BaTiO3 (Pm-3m), on the lattice of PbTiO3 | SevenNet-l3i5 (machine-learned potential) | vL (polycrystal): 7.522 km/s | aggregate shear-wave velocity VS: 4.253 km/s | ΘD (elastic): 606.3 K; vs expt.: unstrained BaTiO3 (P4mm): longitudinal speed of sound 5.47 km/s (ceramic, poled, along poling axis), transverse speed of sound 3.03 km/s (293 K, sample density 5.5 g/cm3)
B6NP3Sb2 (P3m1) | r2SCAN | theoretical density: 4.454 g/cm³ | average nearest-neighbor distance ⟨dNN⟩: 1.930 Å | cell parameter a: 3.326 Å | lattice parameter c: 16.17 Å | mean radius of the first coordination shell around the boron site: 2.035 Å
ordered NbAs₀.₅P₀.₅ (Cc), (001) in-plane biaxial strain of +1.6% | PBE0 | calculated energy band gap: 0.00 eV
GeZn₂O₃ (C2) | PBE | average nearest-neighbor distance at the 4-coordinate Ge site: 2.068 Å
SrCuP (P6₃/mmc) | rev-vdW-DF2 | near-Fermi-level density of states (DOS, window half-width ≈ 0.2 eV): 0.091 states/eV per atom
LiMg (P6̄m2), (101̄0) in-plane biaxial strain of -0.75% | PBE (remark: without LO-TO splitting) | top zone-centre optical mode: 313 cm-1
hexagonal ZnSe | SevenNet-0 (machine-learned potential) | volume: 23.7 A^3/atom; vs expt.: volume 22.39 Å³/atom (diffraction)
ordered Ga₀.₇₅Al₀.₂₅N (P3m1), (101̄0) in-plane biaxial strain of +1% | HSE06@PBE | calculated direct gap Eg,dir: 3.454 eV; vs expt.: Ga0.75Al0.25N (alloy, P63mc): band gap 3.95 eV (film, 106 nm, 300 K, spectroscopic ellipsometry)
Cd₄MnSe₅ (R3m) | MACE-MPA-0 (machine-learned potential) | lowest q = 0 optical phonon frequency ν_opt (minus sign if imaginary): 22.58 cm-1
ordered Ta₀.₇₅Nb₀.₂₅C (Pm3̄m) | SevenNet-l3i5 (machine-learned potential) | lowest q = 0 optical phonon frequency ν_opt (minus sign if imaginary): 103.5 cm-1
δ2-MoN | LDA | volume: 9.6 A^3/atom; vs expt.: MoN (P63mc): volume 10.01 Å³/atom (diffraction)
VTa₂NbO₈ (Cmmm), (010) in-plane biaxial strain of -2% | CHGNet 0.3.0 (machine-learned potential) | volume: 11.8 A^3/atom
Mo₂Ti₂Si₃Ge (Pm), (001) in-plane biaxial strain of +0.5% | PBEsol | near-Fermi-level density of states (DOS, window half-width ≈ 0.2 eV): 0.506 states/eV per atom | strain energy: 0.411 meV atom⁻¹ | direction-averaged in-plane stress σip (positive for tension): 0.862 GPa
antifluorite Li₂O, (110) in-plane biaxial strain of +2.4% | PBE+D3 | volume: 8.4 A^3/atom; vs expt.: unstrained Li2O (Fm-3m): volume 8.22 Å³/atom (diffraction)
B1 SrS | PBE | hole effective mass mh* harmonically averaged over directions: 0.535 m_0
Ru₂Rh (Cmcm) | r2SCAN | cell parameter a: 2.705 Å | b lattice parameter: 14.08 Å | lattice parameter c: 4.286 Å | theoretical density: 12.41 g/cm³ | average nearest-neighbor distance ⟨dNN⟩: 2.642 Å | minimum first-shell coordination distance d_min of Rh: 2.641 Å
Y₃ScCu₄ (Im3̄m), (001) in-plane biaxial strain of -3% | LDA | volume: 17.8 A^3/atom
ordered W₀.₅Mo₀.₅Se₂, 2D form | rev-vdW-DF2 | ionization potential: 5.44 eV
ordered RuGe₀.₇₅Si₀.₂₅ (R3), +2% biaxial strain in (0001), no Poisson relaxation | PBEsol | strain energy: 14.97 meV atom⁻¹ | direction-averaged in-plane stress σip (positive for tension): 8.790 GPa
Si2CGe (P-4m2) | r2SCAN | density of states at the Fermi level: 0.097 states/eV per atom
BaSrOS (R3m) | PBE | elastic constant C13: 34.22 GPa | elastic constant C33: 98.91 GPa | elastic constant C44: 32.47 GPa | Poisson's ratio (Voigt–Reuss–Hill average): 0.321 | vL (polycrystal): 4.278 km/s | aggregate shear-wave velocity VS: 2.196 km/s
CdZn₂S₃ (P3m1), -2.4% axial strain in the [11̄00] direction | PBE | CBM effective mass: 0.15 m_0
ScZn₃B (Pm3̄m) | PBEsol | E_form: 0.19 eV per atom
AgAlSeS (I2₁2₁2₁), (001) in-plane biaxial strain of -2% | PBEsol | cell parameter a: 5.572 Å | b lattice parameter: 5.726 Å | lattice parameter c: 11.06 Å | theoretical density: 4.630 g/cm³ | average nearest-neighbor distance ⟨dNN⟩: 2.353 Å | minimum first-shell coordination distance d_min of Al: 2.272 Å
Ba3Hf2TiO9 (P4/mmm) | r2SCAN | CBM effective mass: 0.76 m_0
PX-phase PbTiO₃, (001) in-plane biaxial strain of +3% | CHGNet 0.3.0 (machine-learned potential) | strain energy: 4.210 meV atom⁻¹ | direction-averaged in-plane stress σip (positive for tension): 1.375 GPa
Ru₂Pt (P3̄m1), keeping the Ru₂Co lattice | PBE | product of resistivity and electron mean free path along the c direction: 8.089 10⁻¹⁶ Ω m²
Fe₃CoPdNi₇ (Pmm2) | PBEsol | cell parameter a: 3.527 Å | b lattice parameter: 3.567 Å | lattice parameter c: 10.49 Å | theoretical density: 9.359 g/cm³ | average nearest-neighbor distance ⟨dNN⟩: 2.456 Å | minimum first-shell coordination distance d_min of Fe: 2.431 Å
Sr₂RuSnO₆ (I4/m), +1.6% axial strain in the [001] direction | PBE | near-Fermi-level density of states (DOS, window half-width ≈ 0.2 eV): 0.486 states/eV per atom | spin polarization near EF: -99.52 % | highest spin magnetic moment among all atomic sites: 1.410 μB | strain energy: 2.357 meV atom⁻¹ | σ (uniaxial, tension positive): 3.013 GPa
HfPt3Si4 (Pm) | PBE | E_form: -0.56 eV per atom
Ta₂O₅ (I4/mmm) | PBE0@PBE | calculated direct gap Eg,dir: 4.137 eV; vs expt.: Ta2O5 (Amm2): band gap 4.0 eV (powder, diffuse reflectance)
Mg₃Cd₃SeTe₅ (P3m1), (101̄0) in-plane biaxial strain of +3.6% | PBEsol | CBM effective mass: 0.11 m_0